DFT results

Formula; Space group; Case; Method; Result; measured
Bi3Al5O12 (bismuth aluminum oxide); Ia-3d, No. 230; -; r2SCAN meta-GGA; "shear elastic modulus 88 GPa; Young modulus 225 GPa"; -
Sm2MgS4 (samarium magnesium sulfide); Fd-3m, No. 227; -; r2SCAN+rVV10; E_form -2.13 eV per atom; -
Ca4RhIn; P-1; no spin; r2SCAN meta-GGA; "mass per unit volume 3.52 g cm⁻³; E_coh per atom 3.12 eV per atom; DOS(EF) 0.411 per eV per atom"; -
Ag2ZnSnS4; I-42m; temperature: 300; r2SCAN meta-GGA; c-axis lattice thermal conductivity at 300 K from the Boltzmann transport equation with r2SCAN 0.77 W/(m·K); -
CsCuO; I4/mmm; -; r2SCAN meta-GGA; volume per atom 24.5 Å3/atom; CsCuO (Ama2): volume 25.60 Å³/atom (diffraction)
Sc3As2 (scandium arsenide); Pnma, No. 62; (100) facet; r2SCAN meta-GGA; surface energy per unit area 1.11 J/m^2; -
HfTa2N (hafnium tantalum nitride); P4/nmm, No. 129; -; the Boltzmann equation for a metal (r2SCAN, scaled by Ziman's formula, with PBEsol's spin-orbit correction); electron-phonon resistivity at 77 K in the Ziman approximation 6.59 μΩ cm; -
Ca4Ti3O10 (calcium titanium oxide); Pbca, No. 61; -; HSE06 hybrid DFT; calculated bandgap energy 4.02 eV; -
Mn7Pt9 intermetallic; I4/mmm, No. 139; -; r2SCAN meta-GGA; "shear elastic modulus 90 GPa; Young modulus 233 GPa"; -
Cr2F5 (chromium fluoride); C2/c, No. 15; -; r2SCAN meta-GGA; "mass per unit volume 3.71 g cm⁻³; energy relative to competing phases 28 meV/atom; E_coh per atom 4.55 eV per atom"; -
PdSeTe; P-3m1, No. 164; -; rev-vdW-DF2; E_form -0.30 eV per atom; -
AsSc2Te; R-3m, No. 166; -; r2SCAN meta-GGA; volume per atom 22.9 Å3/atom; -
rock-salt HLi; -; temperature: 300; DFT (PBEsol); c-axis lattice thermal conductivity at 300 K (BTE, PBEsol) 25.96 W/(m·K); thermal conductivity 15 W/(m K) (300 K)
CaPo; Fm-3m; temperature: 300, bands: hse06, carriers: holes, doping: 19; AMSET without the carriers' screening of phonons (r2SCAN's bands fitted to HSE06's, with spin-orbit coupling); "AMSET-predicted Seebeck coefficient α at nh = 10¹⁹ cm⁻³ and T = 300 K 205 uV/K; peak thermoelectric power factor (PF) for holes calculated with AMSET at 300 K 4.3 μW/(cm K²); p-type PF_max (AMSET, best axis, 300 K) 4.3 μW/(cm K²); AMSET p-type PF_best/PF_worst at 300 K and the optimal doping for the best axis 1.0; peak p-type ZT at 300 K with an assumed lattice thermal conductivity 0.11"; -
KScW2O8 (potassium scandium tungsten oxide); C2/m, No. 12; -; HSE06 hybrid DFT; E_form -2.46 eV per atom; -
InAl2N3; Cmc21; (100) surface; r2SCAN+rVV10; surface energy per unit area 2.23 J/m^2; -